First-principles data

We ran hybrid DFT (HSE06) on AlZn₂MgCa (space group I4̄m2, tetragonal) (-0.75% biaxial strain in the (001) plane) and found that its volume is 21.1 Å³/atom.
When ZrWSiGe (space group Pmm2, orthorhombic) is calculated with hybrid DFT (HSE06), the density of states within about 0.2 eV of the Fermi level is 0.332 states/eV per atom.
In experiments on Sr2CuO3 (Immm), a = 3.503, b = 3.916, c = 12.716 Å (diffraction, on the paper's own axes). We ran DFT (r2SCAN) on distrontium cuprate (space group Immm, orthorhombic) (-1% biaxial strain in the (010) plane) and found that its lattice constant a is 3.475 Å, its lattice constant b is 3.955 Å, its lattice constant c is 12.46 Å, its density is 5.561 g/cm³, its mean distance to the nearest neighbour is 2.116 Å and its shortest distance from Cu to its first shell of neighbours is 1.921 Å.
We ran DFT (r2SCAN) on GaZnNiRu (space group F4̄3m, cubic) and found that its volume is 12.6 Å³/atom.
When PdCaAs₂O₆ (space group R3, rhombohedral) is calculated with DFT-PBEsol, the energy of formation is -1.28 eV/atom.
We ran HSEsol on Pt₄NiAl₃ (space group I4/mmm, tetragonal) and found that its density of states within about 0.4 eV of the Fermi level is 0.295 states/eV per atom and its highest zone-centre vibration of the computed cell is 360.3 cm⁻¹.
We ran hybrid DFT (HSE06) on RbSnGaF6 (space group P1) (on the lattice of RbSnAlF6) and found that its computed smallest direct gap is 5.943 eV.
When CrHf₅ (space group P4/mmm, tetragonal) is calculated with DFT-PBEsol, the lowest optical phonon at the zone centre (negative if imaginary) is 50.54 cm⁻¹.
We ran DFT (r2SCAN) on CuCeOTe (space group P4/nmm, tetragonal) and found that its volume is 20.0 Å³/atom.
When unstrained Fe3Al (Fm-3m) is measured, the saturation moment per atom is 1.3 μB. When triiron aluminide (space group Fm3̄m, cubic) (+2% biaxial strain in the (001) plane) is calculated with WC, the net moment is 1.54 μB/atom.
We ran DFT (LDA) on Au₂MgCa (space group P4/mmm, tetragonal) (+2.4% shear strain between [100] and [001]) and found that its density of states within about 0.2 eV of the Fermi level is 0.394 states/eV per atom, its mean Fermi velocity is 8.241 10⁵ m/s, its energy relative to the unstrained cell is 1.067 meV/atom and its shear stress is 0.787 GPa.
When Al₄RhNbTi₂ (space group Pmmm, orthorhombic) is calculated with hybrid DFT (HSE06), the computed band gap is 0.00 eV.
We ran DFT-PBEsol on TeO3 (space group Pnna) and found that its lowest optical phonon at the zone centre (negative if imaginary) is 43.76 cm⁻¹, its mean lattice thermal conductivity at 300 K is 18.06 W/(m K) and its mean lattice thermal conductivity at 300 K with a single isotope of each element is 18.45 W/(m K).
When Mg₂CaSb₂O₈ (space group P3̄, trigonal) is calculated with r2SCAN+rVV10, the mean electron mass is 0.46 m_e.
As measured, LaPd (Cmcm) has a formation enthalpy of -150 kJ/mol (298 K, high temperature calorimetry). We ran r2SCAN+SOC on LaPd (space group Cmcm) and found that its energy of formation is -0.85 eV/atom.
We ran Stillinger-Weber (force field) on HgZnSTe (space group I212121) (remark: without LO-TO splitting) and found that its top optical phonon is 418 cm-1.